First-principles data

[r2SCAN+D4] ordered Mg0.5Cd0.5S (#160), (11-20)-oriented surface, 8.1 Å film: calculated E_gap = 2.9 eV
[HSE] MoW3S6Se2 (#8), sheet, 1 layer: calculated E_gap = 2.2 eV
[r²SCAN] PbGe3 (P3m1), (11-20) surface, 10.5 Å film: calculated E_gap = 0.0 eV
[HSE] gudmundite (FeSbS): calculated E_gap = 1.4 eV
[PBE0@PBE] ordered Cd0.5Hg0.5S (#160): calculated E_gap = 1.6 eV
[DFT-LDA] SnS2, sheet: calculated E_gap = 1.5 eV
[DFT-LDA] FeMnO2 (#141): calculated E_gap = 0.0 eV
[DFT-LDA] Zr2Si3Ge (C2), (100) surface, 6.7 Å film: calculated E_gap = 0.0 eV
[GGA-PBEsol] PtIr (R-3m): calculated E_gap = 0.0 eV
[GGA-PBEsol] MnP-type chromium(III) phosphide (#62), (1 0 0)-oriented surface, 10.6 Å film (remark: doubtful): calculated E_gap = 0.0 eV
[GGA-PBE] Mo2Nb (#69), (1 0 0)-oriented surface, 6.4 Å film: calculated E_gap = 0.0 eV
[HSE06@PBE] Ga3P2As (#119), (1 0 0)-oriented surface, 3.9 Å film: calculated E_gap = 2.5 eV
[r²SCAN] L1₁-ordered CuPt, (10-10)-oriented surface, 5.5 Å film: calculated E_gap = 0.0 eV
[HSE06@PBE] rhombohedral moly disulfide, sheet, 5 layers: calculated E_gap = 1.3 eV
[non-SCC DFTB+LJ (tight binding)] BN (P-6m2), sheet, 4 layers: calculated E_gap = 3.9 eV; vs observed: BN (P-6m2): optical gap = 5.83 eV (film, 1 layer, UV-vis absorption)
[GGA-PBEsol] MnCoB2 (Pmn21), (100) surface, 9.0 Å film: calculated E_gap = 0.0 eV